Computed values

formula & space group & system & expt. & theory & remark & result \\
\hline
KO$_{6}$ScTi$_{2}$ & P4/mmm & - & - & DFT-PBE & - & m$_{h}$* (harmonic average over directions) 1.442 m_e; stiffness matrix element C11 273.2 GPa; stiffness matrix element C12 125.1 GPa; stiffness matrix element C13 103.1 GPa; stiffness matrix element C33 375.3 GPa \\
tetragonal LaSiGeTaO$_8$ & I$\bar{4}$m2, no. 119 & +0.75% (100) biaxial strain & - & DFT-PBEsol & doubtful & m$_{h}$* (harmonic average over directions) 0.935 m_e \\
ordered MoTe$_{0.5}$S$_{1.5}$ & Cm & +2% [001] uniaxial strain & - & DFT (LDA) & - & m$_{h}$* (harmonic average over directions) 0.826 m_e \\
C$_{2}$SiZr & P6$_{3}$mc & - & - & LAK & - & m$_{h}$* (harmonic average over directions) 0.309 m_e \\
cubic SrHfO3 & Pm-3m & - & - & DFT-PBE & doubtful & m$_{h}$* (harmonic average over directions) 1.293 m_e \\
HgO$_{4}$S & F$\bar{4}$3m & - & - & DFT-r2SCAN & doubtful & m$_{h}$* (harmonic average over directions) 6.125 m_e \\
GeSc$_{2}$Se$_{2}$Te$_{2}$ & I$\bar{4}$m2 & - & - & DFT-r2SCAN & - & m$_{h}$* (harmonic average over directions) 0.220 m_e \\
Al$_{2}$InN$_{3}$ & Cmc2$_{1}$ & -0.75% [001] uniaxial strain & - & DFT-PBEsol & doubtful & m$_{h}$* (harmonic average over directions) 0.694 m_e \\
Mg$_{3}$SSe$_{5}$Zn$_{3}$ & Cm & - & - & DFT-r2SCAN & - & m$_{h}$* (harmonic average over directions) 0.420 m_e \\
wurtzite AlSb & P63mc & +1% biaxial strain in the (11-20) plane, other dimensions held & unstrained AlSb (F-43m): hole mass = 0.39 m_e & GLLB-SC & - & m$_{h}$* (harmonic average over directions) 0.256 m_e \\
ordered Al$_{0.5}$Ga$_{1.5}$O$_{3}$ & Cm & - & - & DFT-PBEsol & doubtful & m$_{h}$* (harmonic average over directions) 3.186 m_e \\
2H-S$_{2}$W & P6$_{3}$/mmc & -0.75% [11$\bar{2}$0] uniaxial strain & S2W (single layer, P63/mmc): hole mass = 0.4 m_e (monolayer, film, 110 K, ARPES) & r2SCAN+D3(BJ) & - & m$_{h}$* (harmonic average over directions) 0.654 m_e; energy difference ΔE with respect to the unstrained lattice 0.782 meV/atom; σ (uniaxial, tension positive) -1.877 GPa \\
ordered KI$_{0.75}$Cl$_{0.25}$ & Pm$\bar{3}$m & - & - & PBE+D3 & - & m$_{h}$* (harmonic average over directions) 1.169 m_e \\
Al$_{3}$GaP$_{2}$Sb$_{2}$ & P$\bar{4}$m2 & (001) in-plane biaxial strain of +3%, no out-of-plane cell relaxation & - & DFT-PBE & - & m$_{h}$* (harmonic average over directions) 0.160 m_e; energy difference ΔE with respect to the unstrained lattice 18.49 meV/atom; average in-plane normal stress (+ tensile, − compressive) 3.774 GPa \\
ordered W$_{0.5}$Mo$_{0.5}$Te$_{2}$ & - & two-dimensional crystal & - & DFT-r2SCAN & - & m$_{h}$* (harmonic average over directions) 0.491 m_e \\
CdPb$_{5}$S$_{6}$ & Cmm2 & - & - & vdW-DF-cx & doubtful: the gap is so narrow that the bands may be inverted & m$_{h}$* (harmonic average over directions) 0.263 m_e \\